crystal	symmetry	case	experimental value	functional	remark	result
SnS	Pnma	-	smallest direct gap = 1.3 eV (orthorhombic)	LDA	-	calculated E_g (direct) 0.786 eV
ordered InSe0.5S0.5	P6_3mc	-	-	HSE06@PBE	-	calculated E_g (direct) 1.219 eV
BN	Fmm2	pressure: 4 GPa	BN (hexagonal layered (h-BN), P63/mmc) at ambient pressure: highest zone-centre phonon = 1365 cm⁻¹ (powder, Raman spectroscopy)	GFN1-xTB (tight binding)	without LO-TO splitting	maximum zone-center phonon frequency (no LO-TO splitting) 1275 cm^-1
CuIn2Sn2	C2/c	-1% biaxial strain in the (100) plane	-	PBEsol	-	cell length a 6.447 Å; b-axis length 11.38 Å; c 6.158 Å; ρ_calc 7.806 g/cm^3; average distance from each atom to its closest neighbor 2.695 Å; shortest Sn nearest-neighbour distance 2.679 Å
HfSiC2	P63mc	-	-	HSE03	-	calculated E_g (direct) 1.621 eV
PtGe3SeSTe2	Pm	-	-	PET-OMat-S (machine-learned potential)	-	lowest optical-branch frequency at the BZ center (negative for an imaginary mode) 16.75 cm^-1
ordered Mg0.5Zn0.5O	R3m	(0001) in-plane biaxial strain of +2.4%	-	PBEsol+D3(BJ)	-	elastic strain energy 9.965 meV/atom; mean biaxial stress (tension positive) 5.919 GPa
Sn2GeSi	P3m1	-	-	PBE	doubtful	single-crystal elastic constant C44 25.41 GPa; Poisson's ratio (Voigt–Reuss–Hill average) 0.238; theoretical Vickers hardness (H_v, empirical model) 4.773 GPa; isotropic aggregate V_P 4.345 km s⁻¹; shear sound speed (polycrystalline) 2.547 km s⁻¹; Debye temperature from elastic constants 274.2 K
WTiO4	I-4m2	(001) in-plane biaxial strain of +2%	-	PW91	-	electronic density of states near the Fermi level (within about 0.2 eV) 0.411 states/eV per atom
YGa2	P6/mmm	-	-	PBEsol	-	single-crystal elastic constant C13 45.48 GPa; single-crystal elastic constant C44 62.57 GPa; Poisson's ratio (Voigt–Reuss–Hill average) 0.208; isotropic aggregate V_P 5.057 km s⁻¹; shear sound speed (polycrystalline) 3.070 km s⁻¹; Debye temperature from elastic constants 370.7 K
CdZn3S4	P-43m	-	Cd0.25Zn0.75S (alloy, P63mc): band gap = 3.2 eV (film, optical absorption)	HSE06@PBE	-	calculated energy band gap 2.93 eV
rock-salt ScBi	Fm-3m	-	-	PET-OMAD-S (machine-learned potential)	-	Hill shear modulus 35.04 GPa; VRH Young's modulus 87.70 GPa; single-crystal elastic constant C11 146.4 GPa; single-crystal elastic constant C12 15.00 GPa; single-crystal elastic constant C44 22.37 GPa
MgCd2Se3	P2_1	ε_[010] = +1%, uniaxial	-	AM05	-	calculated E_g (direct) 1.189 eV
NaEuCd2	P4/mmm	-	-	LAK	-	net magnetization 1.96 μ_B/atom
MgHf2Nb	Pmm2	-	-	PBEsol	-	electronic density of states near the Fermi level (within about 0.2 eV) 1.034 states/eV per atom; mean Fermi speed 2.151 10⁵ m/s
BaHgSe2	R-3m	-	BaHgSe2 (Pmc21): volume = 30.76 Å³/atom (153 K, diffraction)	r2SCAN	-	V/N 44.1 Å³ per atom